Computed values

According to MACE-MPA-0 (machine-learned potential), Co2CSe [Pmn2_1, #31] has a volume of 12 Å³ per atom.

At the PET-MAD-S 1.6 (machine-learned potential) level, Ga10SbP7As2 [Pm, #6] shows a volume of 22 Å³ per atom.

According to TPSS, anti-CdCl2-type Cs2O [R-3m] has a calculated smallest direct gap of 1.742 eV. Experimentally, Cs2O (R-3m) has a smallest direct gap of 2.2 eV (powder, 4.2 K, optical absorption).

According to DFT (PBE), ZnSiO3 (zinc metasilicate) [R32, #155] has a volume of 9 Å³ per atom. Experiment gives ZnSiO3 (C2/c) a volume of 11.05 Å³/atom (diffraction).

At the DFT (PBEsol) level, a neutral vacant O site (VO) in NaGaO2 (sodium gallate) [R-3m, #166] (28-site supercell) shows a mean outward shift of the defect site's first shell of neighbours of -0.035 Å and a largest shift of a host atom of 0.038 Å.

According to r2SCAN+D3(BJ), BiSbBr6 [C2, #5] (remark: doubtful: it includes the strain energy of another functional's geometry) has a formation energy of -1.0 eV per atom.

According to GLLB-SC, a sheet of 3R-molybdenum ditelluride (2 layers thick) has a calculated smallest direct gap of 1.514 eV. When MoTe2 (P63/mmc) is measured, the smallest direct gap is 1.06 eV (roughly, as the A exciton's energy, at an unstated temperature, by spectroscopic ellipsometry, on exfoliated multilayer flakes).

At the TPSS level, Sc2GeSiO7 [Cm, #8] (remark: doubtful: it includes the strain energy of another functional's geometry) shows a formation energy of -2.9 eV per atom.

At the DFT (PBEsol) level, BaSrTa2N2O4 [I-42m, #121] shows a formation energy of -2.4 eV per atom.

According to SevenNet-l3i5 (machine-learned potential), the (0001) facet of alpha-quartz germanium oxide (slab thickness = 13.4 Å) has a surface energy of 0.5 J/m².

According to PET-MAD-S 1.6 (machine-learned potential), Cs2AgInClF5 [I4mm, #107] has a volume of 21 Å³ per atom.

At the DFT (PBEsol) level, Cs2IBr [P4/mmm, #123] shows a volume of 52 Å³ per atom.